Computed values

crystal	space group	system	expt.	functional	remark	V/N [Å^3/atom]
O6 Pb2 Ti1 Zr1	Amm2, No. 38	-1% [100] uniaxial strain	-	PBEsol	-	13.5
Ge1 Ir3 La1 Si1	P6/mmm, No. 191	-	-	PET-OMat-S (machine-learned potential)	-	17.5
wurtzite ZnTe	P63mc, No. 186	-	volume = 27.59 Å³/atom (diffraction)	bond-order (force field)	-	27.4
Al1 Ga1 N2	P3m1, No. 156	-1.5% [1-100] uniaxial strain	-	SevenNet-0 (machine-learned potential)	-	11.1
InAuO	Cmme	-1.5% biaxial strain in the (001) plane	-	PBE	-	21.5
Ge1 Pb5	I-4m2, No. 119	under 1 GPa pressure	-	LDA	-	33.7
C2 Ge5 Si5	P3m1, No. 156	-	-	PET-OMat-S (machine-learned potential)	-	18.4
As1 In2 Sb1	P-4m2, No. 115	-	-	PET-OMat-S (machine-learned potential)	-	33.0
WMoS2Te2	Pm	+1.6% uniaxial strain along [010]	-	PBE+D3(BJ)	-	21.5
cubic perovskite NaNbO3	-	-	volume = 12.24 Å³/atom (diffraction)	PBE+D3(BJ)-ATM	-	12.4
KClF4	I4/mcm	-	-	PET-MAD-S 1.6 (machine-learned potential)	-	16.7
rutile SnO2	-	+0.5% (001) biaxial strain	unstrained SnO2 (P42/mnm): volume = 11.91 Å³/atom (diffraction)	LDA	-	12.3
double perovskite Ba2ScNbO6	-	-	-	PET-MAD-S 1.6 (machine-learned potential)	-	14.0
Ca3 Cd1 F8	Cmmm, No. 65	-	-	SevenNet-l3i5 (machine-learned potential)	-	14.0
Al2 Be2 Ni1 Zn1	Pm, No. 6	under 4 GPa pressure	-	PBE	-	12.8
Ga2 Ir1 Pt1 Sc4	R-3m, No. 166	-0.8% (0001) biaxial strain	-	PET-OMat-S (machine-learned potential)	-	18.0
Cd2 Se1 Te1	R-3m, No. 166	-	-	SevenNet-l3i5 (machine-learned potential)	-	26.2
CrAlCl6	R3	-	-	LDA	-	20.0
Ga1 In1 Se1 Te1	Cm, No. 8	-1.5% (100) biaxial strain	-	PBE+D3(BJ)	-	28.9
Ba1 Bi1 Fe1 O6 Sr1	F-43m, No. 216	+2.4% (001) biaxial strain	-	MACE-MPA-0 (machine-learned potential)	not the ground state	14.8
O6 Sn1 Sr2 Zr1	I4/m, No. 87	-	-	r²SCAN	-	13.6
Cu6 Mg1 Zn1	P4/mmm, No. 123	-1.6% (110) biaxial strain	-	PBEsol	-	12.1
Hf1 O8 Zr3	Amm2, No. 38	-	-	PBEsol	-	11.0
CrSi	Pm-3m	-	CrSi (P213): volume = 12.33 Å³/atom (diffraction)	AM05	-	11.4
Sr2HfLaO6	Fm-3m	-	-	LDA	-	15.6
skutterudite LaRu4P12	-	+0.5% [001] uniaxial strain	-	r²SCAN	-	15.6
Na3Cl2I	P-6m2	-	-	LDA	-	24.2
Al1 Au1 O6 Zr2	Pmm2, No. 25	-	-	PBEsol	-	13.9
Hf3Nb3C2N4	C2/m	C2/m order with 50% unlike pairs	-	PET-OMat-S (machine-learned potential)	-	11.6
K2TaNbO6	Pm	-	-	MACE-MPA-0 (machine-learned potential)	-	13.4
Ca1 Mg1 O3 Zn1	P3m1, No. 156	-	-	PBEsol	-	13.6
β-HGaO2	Pmn21	+1% biaxial strain in the (001) plane	unstrained HGaO2 (Pnma): volume = 8.21 Å³/atom (303 K, diffraction)	PET-OMat-S (machine-learned potential)	-	8.4